* BiInO3 (Pna21), (010) surface, 5.6 Å film: HSEsol conduction band minimum below the vacuum level 2.21 eV
* monoclinic Ta2Se3 (P2_1/m), (010) face, 5.0 Å film: PBEsol conduction band minimum below the vacuum level 4.30 eV
* rhombohedral TiSnPtS6 (R3), free-standing 2D crystal, 1 layer: LDA (remark: doubtful) conduction band minimum below the vacuum level 5.93 eV
* Zr6N (C2/m), P substituting for N, 1 in 4: MACE-MPA-0 (machine-learned potential) substitution energy E_sub 2.15 eV
* monoclinic PtSiS3 (C2/m): HSE06 median photon energy hν for optical transitions 7.000 eV
* monoclinic NbTi2Te6 (C2/m): rev-vdW-DF2 ΔE_f -0.60 eV per atom
* cubic Pd2Si (Fm-3m): PBEsol bulk modulus K 182 GPa
* hexagonal GaTe (P6_3/mmc), Te-site Mg (Mg_{Te}), 1 in 16: rVV10 density of states within about 0.4 eV of the Fermi energy 0.149 states/eV per atom
* orthorhombic ScTiN (Pnma), (010) face, 9.4 Å film: MS-PBEl (remark: doubtful: it includes the strain energy of another functional's geometry) E_surf 2.00 J/m2
* hexagonal Nb4AuZnC2 (P-6m2), neutral C antisite on the Zn site (C_{Zn}), 32-atom cell, from the pure elements: r²SCAN+SOC (remark: doubtful: it includes the strain energy of another functional's geometry) defect formation enthalpy ΔH_f 3.03 eV
* HfZrCoSi2 (I-4m2): PBEsol density of states within about 0.2 eV of the Fermi energy 0.809 states/eV per atom, spin polarization around the Fermi energy 31.20 %, shear modulus (VRH average) 38.09 GPa, Hill-averaged Young's modulus 105.3 GPa, C11 196.3 GPa, C12 125.0 GPa
* monoclinic ordered Mg0.75Zn0.25Pt (C2/m), Zn-site Hg (Hg_{Zn}), 1 in 4: r²SCAN+SOC density of states within about 0.4 eV of the Fermi energy 0.243 states/eV per atom
* tetragonal Li2RaSiS4 (I-42m), (100) face, 9.9 Å film: PET-MAD-S 1.6 (machine-learned potential) E_surf 0.50 J/m2
* hexagonal Nb3S4 (P6_3/m), S-site C (C_{S}) (6-fold site), 1 in 16: SevenNet-0 (machine-learned potential) substitution energy E_sub 1.83 eV
* Ca4SnP (P4/mmm), (101) surface, 8.2 Å film: HSE06 density of states within about 0.2 eV of the Fermi energy 0.295 states/eV per atom
* rhombohedral CuO2Br (R-3m), (11-20) face, 7.9 Å film: MACE-MPA-0 (machine-learned potential) E_surf 0.24 J/m2
* trigonal Zr8Ge2C3N3 (P-3m1): r2SCAN unit-cell parameter a 3.307 Å, c-axis lattice parameter 24.29 Å
* tetragonal V7Ru (I4/mmm), (100) face, 10.5 Å film: HSE12 workfunction 4.85 eV
* Mo3RuGe4 (R3): LAK (remark: doubtful: it includes the strain energy of another functional's geometry) ΔE_f -0.06 eV per atom
* hexagonal NbPtCu (P-6m2), neutral Pt vacancy (V_{Pt}), 36-atom cell, from the pure elements: r²SCAN+SOC (remark: doubtful) defect formation enthalpy ΔH_f 2.14 eV
* trigonal GaAl5N4P2 (P3m1), P-site Ge (Ge_{P}) (next to 4 Al), 1 in 8: PBEsol (remark: doubtful) substitution energy E_sub 1.50 eV
* triclinic Ba4Li3AgHf2S10 (P1): PBEsol ΔE_f -1.70 eV per atom
* rhombohedral CoPt2Pd (R-3m), (11-20) face, 4.1 Å film: HSE06 calculated E_gap 0.00 eV
* cubic Cs2AgGaCl6 (Fm-3m), (110) face, 14.3 Å film: vdW-DF3-opt2 (remark: doubtful: it includes the strain energy of another functional's geometry) E_surf 0.30 J/m2
* monoclinic AsP (P2/m), free-standing 2D crystal, 2 layers: r²SCAN+D3(BJ) conduction band minimum below the vacuum level 4.22 eV
* infinite-layer CaCuO2: PBEsol bulk modulus K 134 GPa; vs experiment: bulk modulus 96 GPa
* θ-TaN (P-6m2), N-site P (P_{N}), 1 in 18: HSE06 density of states within about 0.4 eV of the Fermi energy 0.030 states/eV per atom
* hexagonal AuCoO2 (P6_3/mmc), neutral Co vacancy (V_{Co}), 32-atom cell, from the pure elements: PBEsol (remark: doubtful) defect formation enthalpy ΔH_f 3.16 eV
* orthorhombic Zr5TiZn6 (Cmmm), (010) face, 20.7 Å film: r2SCAN density of states within about 0.2 eV of the Fermi energy 0.502 states/eV per atom
* cubic La3Sb (Pm-3m), (311) face, 8.9 Å film: r²SCAN+SOC (remark: doubtful: it includes the strain energy of another functional's geometry) E_surf 0.84 J/m2
* hexagonal Mg3Y3CuSi2 (P-62m): HISS density of states within about 0.4 eV of the Fermi energy 0.241 states/eV per atom
* rhombohedral Nb2V2C3 (R3m), Nb-site Mn (Mn_{Nb}) (6-fold site), 1 in 8: SevenNet-l3i5 (machine-learned potential) substitution energy E_sub 2.11 eV